{"formula": "ordered In₀.₅Ga₀.₅S", "sg": "I4/mcm", "xc": "r²SCAN", "cell volume per atom [Å3/atom]": 23.0}
{"formula": "LaMgY", "sg": "I4mm", "xc": "PET-MAD-S 1.6 (machine-learned potential)", "cell volume per atom [Å3/atom]": 31.4}
{"formula": "PtRh₂V", "sg": "P4/mmm", "xc": "PET-OMAD-S (machine-learned potential)", "cell volume per atom [Å3/atom]": 13.6}
{"formula": "AsHgI₃Zn₂", "sg": "Pm", "case": "ε_biax = +1.6% in the (010) plane", "xc": "r²SCAN", "cell volume per atom [Å3/atom]": 35.8}
{"formula": "Au2In2BiSb", "sg": "P-4m2", "case": "+1% biaxial strain in the (001) plane", "xc": "SCAN+rVV10", "cell volume per atom [Å3/atom]": 25.0}
{"formula": "ordered AgHgPSe₁.₅S₂.₅", "sg": "P1", "xc": "LDA", "cell volume per atom [Å3/atom]": 21.5}
{"formula": "B₄HfTa", "sg": "P6/mmm", "xc": "TM", "cell volume per atom [Å3/atom]": 9.4}
{"formula": "PdPt3Ge4", "sg": "Pm", "xc": "PBEsol", "cell volume per atom [Å3/atom]": 16.1}
{"formula": "AsBrCl₂Zn₃", "sg": "Pm", "xc": "WC", "cell volume per atom [Å3/atom]": 25.3}
{"formula": "TeZn", "sg": "P6₄22", "case": "ε_biax = -1.2% in the (11-20) plane", "measured": "unstrained TeZn (F-43m): volume 28.08 Å³/atom (diffraction)", "xc": "HSE06", "cell volume per atom [Å3/atom]": 25.7}
{"formula": "infinite-layer LaNiO₂", "case": "ε_biax = -1.6% in the (001) plane", "xc": "HSEsol", "remark": "doubtful", "cell volume per atom [Å3/atom]": 12.5}
{"formula": "CoHf₂V₃", "sg": "R-3m", "xc": "r²SCAN", "cell volume per atom [Å3/atom]": 15.4}
{"formula": "ordered In₀.₂₅Al₀.₇₅N", "sg": "Pm", "xc": "PET-OMAD-S (machine-learned potential)", "cell volume per atom [Å3/atom]": 11.6}
{"formula": "CuInNbNi", "sg": "F-43m", "xc": "r²SCAN", "cell volume per atom [Å3/atom]": 14.9}
{"formula": "ordered AsSeI₀.₇₅Br₀.₂₅", "sg": "Cm", "xc": "HSE06+D3(BJ)", "cell volume per atom [Å3/atom]": 27.6}
{"formula": "Sr4SiGeO8", "sg": "F222", "xc": "rigid-ion Morse (force field)", "cell volume per atom [Å3/atom]": 16.2}
{"formula": "ordered ScCuSTe₀.₅Se₀.₅", "sg": "Cm", "xc": "PBEsol", "cell volume per atom [Å3/atom]": 20.0}
{"formula": "At₃CaNa", "sg": "P6₃/mmc", "case": "under 1 GPa pressure", "xc": "PBEsol", "cell volume per atom [Å3/atom]": 42.5}
{"formula": "Sc3Cu2Zn", "sg": "P4/mmm", "case": "-1% uniaxial strain along [110]", "xc": "PBEsol", "cell volume per atom [Å3/atom]": 16.9}
{"formula": "Co₃NiSi₆V₂", "sg": "Fmm2", "xc": "PBEsol", "cell volume per atom [Å3/atom]": 12.8}
{"formula": "LaScSe₂", "sg": "P4/mmm", "xc": "r²SCAN", "cell volume per atom [Å3/atom]": 25.1}
{"formula": "Sb₂Sc", "sg": "I4/mcm", "xc": "MS-B86bl", "cell volume per atom [Å3/atom]": 24.8}
{"formula": "In7P2As3Sb2", "sg": "R3m", "case": "-2.25% uniaxial strain along [1-100]", "xc": "PBEsol", "cell volume per atom [Å3/atom]": 28.9}
{"formula": "AlC₂Ta₃ MAX phase", "case": "under 8 GPa pressure", "measured": "AlC2Ta3 (P63/mmc) at ambient pressure: volume 13.32 Å³/atom (293 K, diffraction)", "xc": "PET-MAD-S 1.6 (machine-learned potential)", "cell volume per atom [Å3/atom]": 12.6}